ordered Hf0.75Zr0.25S0.5SeTe0.5 (Cm, no. 8) | r2SCAN+D3(BJ) | heat of formation -1.49 eV per atom
ScTiAl4 intermetallic (F-43m, no. 216), lattice parameters set to ScHfAl4 values | MS1 | density of states within about 0.2 eV of the Fermi energy 0.483 states/eV per atom
cadmium tin telluride CdSn3Te4 (P4/mmm, no. 123) | TM | density of states within about 0.2 eV of the Fermi energy 0.179 states/eV per atom
ordered Ba0.25Sr0.75Al2 (P3m1, no. 156) | PET-OMat-S (machine-learned potential) | incompressibility 44 GPa
Ti3S5Se (Cm, no. 8), lattice parameters set to Hf3S5Se values | rev-vdW-DF2 | calculated energy band gap 0.29 eV
SnGe2SiTe8 (P-4) | HSE06 | calculated energy band gap 0.66 eV
ordered Mg0.5Cd0.5Se0.75S0.25 (Pmm2, no. 25) | r2SCAN | crystal density 5.325 g cm⁻³ | average nearest-neighbor distance 2.704 Å | a-axis lattice constant 3.905 Å | cell length b 5.516 Å | unit cell dimension c 7.853 Å | average distance from S to its 6 nearest neighbors 2.720 Å
CuAlSe2 (P42/m), +2.25% biaxial strain in the (001) plane | WC | strain energy 1.758 meV/atom | average in-plane normal stress (+ tensile, − compressive) 0.515 GPa
tantalum tungsten molybdenum nitride Ta2W2MoN5 (P3m1, no. 156) | PET-OMat-S (machine-learned potential) | heat of formation -0.63 eV per atom
Ta2MoAu intermetallic (Fm-3m, no. 225) | PBEsol+DMFT | largest lasting magnetic moment of any d shell in the paramagnetic regime 0.084 Bohr magnetons | maximum equal-time d-shell moment 1.640 Bohr magnetons | mass enhancement factor 1.014
MgZn5S4Se2 (P3m1, no. 156), (0001)-plane biaxial strain: -2% | PBEsol | volume 20.2 A^3/atom
strontium aluminum telluride SrAl2Te4 (I422, no. 97) | PBEsol | average high-frequency dielectric constant 8.026 | long-wavelength index of refraction (isotropic average) 2.833
Ta3WO6 (R3) | LDA | volume 10.8 A^3/atom
indium silicide In2Si (I4/mcm, no. 140), lattice parameters set to In2Al values | PBEsol | wavenumber of the lowest-lying optical phonon at the Brillouin zone centre (negative if imaginary) 31.05 cm⁻¹
C15 TaCr2, (111)-plane biaxial strain: +2.25% | r2SCAN | a-axis lattice constant 6.947 Å | crystal density 11.31 g cm⁻³ | average nearest-neighbor distance 2.553 Å | distance from tantalum to the closest atom in its first coordination shell 2.819 Å | longest Ta–neighbour distance in the first coordination sphere 3.033 Å | relative change in the (111) interplanar spacing -2.251 %; vs measured: unstrained TaCr2 (C14, P63/mmc): density = 11.2 g/cm³; unstrained TaCr2 (Fd-3m): a = 6.985 Å
In3GaAlAs5 (Cm) | AM05 | volume 26.0 A^3/atom
L10 CdPt | WC | density of states within about 0.4 eV of the Fermi energy 0.269 states/eV per atom
Sc4Zr intermetallic (I4/m, no. 87) | PBEsol | incompressibility 62 GPa
Sc2BiAsO6 (R3m, no. 160) | PBEsol (remark: without LO-TO splitting) | top zone-centre optical mode 738 cm⁻¹
KAgH2F4 (I422, no. 97) | HSE06+BSE | binding energy of the first direct exciton 2.266 eV | RI at 589 nm (incl. excitons) 1.572
Cs2CaCl2I2 (I4/mmm, no. 139) | PBEsol (remark: without LO-TO splitting) | top zone-centre optical mode 244 cm⁻¹
niobium palladium germanide NbPdGe (I4mm, no. 107) | AM05 | volume 15.4 A^3/atom
HfTiNb2Ge2 (I4mm) | r2SCAN | a-axis lattice constant 3.813 Å | unit cell dimension c 14.55 Å | crystal density 8.748 g cm⁻³ | average nearest-neighbor distance 2.692 Å
yttrium platinum zinc silicide Y3PtZn3Si2 (P-62m, no. 189) | PBEsol | wavenumber of the lowest-lying optical phonon at the Brillouin zone centre (negative if imaginary) 99.88 cm⁻¹ | basal-plane resistivity due to electron-phonon scattering at room temperature 40.07 micro-ohm cm | phonon resistivity ρ_ph parallel to c at room temperature 50.10 micro-ohm cm | electron-phonon coupling strength λ 0.341 | 300 K electron mean free path 5.457 nm